DFT results

1. HfSSe (space group No. 156), +1.5% shear deformation between [1-100] and [11-20]: GW (G0W0 from PBE) calculated band gap 1.2 eV
2. C2InV (space group No. 160): GGA-PBEsol calculated band gap 0.6 eV
3. Sn4Se5S3 (space group Cm), -1% uniaxial strain along [100]: GGA-PBE calculated band gap 0.4 eV
4. lithium nitride hydride (space group No. 88), biaxial ε_∥ = -2%, (100) plane: GGA-PBEsol calculated band gap 1.9 eV
5. GaSbZn6 (space group No. 187): LDA+SOC calculated band gap 0.0 eV
6. rhombohedral barium titanium oxide (space group No. 160), biaxial ε_∥ = -0.8%, (0001) plane: HSE calculated band gap 4.0 eV; vs experiment: unstrained BaTiO3 (P4mm): band gap = 3.23 eV
7. HgPb4Pd (space group No. 97), +2% strain along [001], no Poisson relaxation: r²SCAN calculated band gap 0.0 eV
8. HfO6Pb2Zr (space group No. 8): HSE calculated band gap 4.1 eV
9. Pb2STe (space group No. 166): optB88-vdW calculated band gap 0.7 eV
10. GeSiN2O (space group P21), +1% uniaxial strain along [010]: HSE06@PBE calculated band gap 5.2 eV
11. MoS6W2, two-dimensional structure, uniaxial ε = +4.8% along the shortest lattice translation: HSE03 calculated band gap 1.9 eV
12. B4 magnesia, uniaxially strained by -2.4% along [1-100]: PBE0@PBE calculated band gap 5.9 eV; vs experiment: unstrained MgO (Fm-3m): band gap = 7.8 eV
13. HfO8Ti3 (space group No. 65): r²SCAN calculated band gap 2.3 eV
14. Hg3O6S (space group No. 152): HSE06@PBE calculated band gap 2.0 eV
15. HfS4SnTa2 (space group No. 187): GGA-PBE calculated band gap 0.0 eV
16. Co2Ni3Si10 (space group No. 71), +3% strain along [100], no Poisson relaxation: DFT-LDA calculated band gap 0.0 eV
17. CMo2N3Ti2 (space group No. 156): GGA-PBE calculated band gap 0.0 eV
18. Cl5Cs3Mg (space group No. 140): GGA-PBEsol calculated band gap 4.5 eV
19. TiPt2PdSi4 (space group Pm), -1.5% biaxial strain in the (001) plane: AM05 calculated band gap 0.0 eV
20. thallium manganese trifluoride (space group No. 221), uniaxially strained by +2.25% along [001]: TPSS calculated band gap 1.9 eV
21. InLiO6Sn2 (space group No. 25): GGA-PBE calculated band gap 1.0 eV
22. N2ScY (space group No. 156): HSE calculated band gap 0.9 eV
23. Au3CuSn4 (space group Pmma), +3% uniaxial strain along [001]: r²SCAN calculated band gap 0.0 eV
24. Bi2GeTe4 (space group No. 166), biaxial ε_∥ = -2%, (0001) plane: HSE calculated band gap 1.0 eV; vs experiment: unstrained Bi2GeTe4 (R-3m): band gap = 0.2 eV